DFT results

r2SCAN+rVV10 run on PdTeSe4 in C2/m, No. 12 finished: volume = 24.2 Å³ per atom
rVV10 run on TaSe2 in R-3m, +3% biaxial strain in the (0001) plane finished: volume = 24.2 Å³ per atom [observed: unstrained TaSe2 (P63/mmc): volume 21.67 Å³/atom (diffraction)]
M06-SX run on Cd3SSe2 in Cc, No. 9 finished: volume = 27.5 Å³ per atom
PBEsol run on Ta2GeC in R3m, No. 160 finished: volume = 13.9 Å³ per atom
r2SCAN run on Ni2PtSi in I4/mcm, No. 140 finished: volume = 12.0 Å³ per atom
HSE06 run on AlZn2Y4In in R-3m, No. 166 finished: volume = 24.1 Å³ per atom
rMS-RPBEl run on In2Zr2Sc4ON in I4/mmm, No. 139 finished: volume = 18.1 Å³ per atom
HSE06 run on ScMgSi2 in P4/mmm, No. 123 finished: volume = 17.0 Å³ per atom
PBEsol run on Cd4HgS5 in R3m finished: volume = 24.8 Å³ per atom
PBE0-1/3+SOC run on Cu2SnSTeSe in P21 finished: volume = 24.0 Å³ per atom
PBEsol run on NiPdSi2 in Pmn2_1, No. 31 finished: volume = 13.2 Å³ per atom
LDA run on ZnMgO2 in I4_1/amd, No. 141 finished: volume = 9.3 Å³ per atom
PET-OMAD-S (machine-learned potential) run on Bi3Sc4Lu2Te3 in C2/m, No. 12 finished: volume = 26.3 Å³ per atom
SCAN+rVV10 run on SrBaSe2O6 in R-3, No. 148 finished: volume = 17.6 Å³ per atom
PBEsol run on CuAg3 in I4/mmm, No. 139 finished: volume = 15.4 Å³ per atom
PBEsol run on HgKRbO2 in I4mm, No. 107 finished: volume = 22.7 Å³ per atom
PBEsol run on Hg3Te2I2 in I2_13, No. 199 finished: volume = 35.3 Å³ per atom [observed: Hg3Te2I2 (C2/c): volume 34.77 Å³/atom (diffraction)]
r2SCAN run on Na2PbGeSe4 in Cm, +2.25% biaxial strain in the (010) plane finished: volume = 25.8 Å³ per atom
OFR2 run on Ti2HfB6 in P6/mmm, No. 191 finished: volume = 9.0 Å³ per atom
PET-MAD-S 1.6 (machine-learned potential) run on GaLi2 in Cmcm, No. 63 finished: volume = 15.3 Å³ per atom [observed: volume 15.83 Å³/atom (diffraction)]
AM05 run on WVNbTi in F-43m, No. 216 finished: volume = 15.6 Å³ per atom
OFR2 run on Ti4CSb2P in P-3m1 finished: volume = 16.2 Å³ per atom
OFR2 run on perovskite potassium trifluoromagnesate in Pm-3m, No. 221 finished: volume = 12.4 Å³ per atom [observed: volume 12.67 Å³/atom (diffraction)]
r2SCAN+SOC run on Hf2Ge in I4/mcm, No. 140, ε_[110] = -1%, uniaxial finished: volume = 19.1 Å³ per atom
PBEsol run on SnZrRa2O6 in Fm-3m, No. 225, (001) plane strained biaxially by +2% finished: volume = 15.1 Å³ per atom
HSE06 run on AuGeP in R3m, No. 160 finished: volume = 21.9 Å³ per atom
Stillinger-Weber (force field) run on CdHg3Se3Te in R3m finished: volume = 29.4 Å³ per atom
AM05+U run on TaCu3Se3Te in R3m, No. 160 finished: volume = 23.6 Å³ per atom
r2SCAN+D3(BJ)-ATM run on CuNaSe in Cmcm, No. 63, at p = 6 GPa finished: volume = 18.1 Å³ per atom [observed: CuNaSe (P4/nmm) at ambient pressure: volume 19.11 Å³/atom (diffraction)]
r2SCAN+D3(BJ) run on Ti2ZrSe6 in P-3m1, No. 164 finished: volume = 23.0 Å³ per atom
HSEsol run on Pt2WMo5 in C2/m, No. 12 finished: volume = 15.1 Å³ per atom
r2SCAN run on AlLuY2O6 in R-3, No. 148 finished: volume = 12.1 Å³ per atom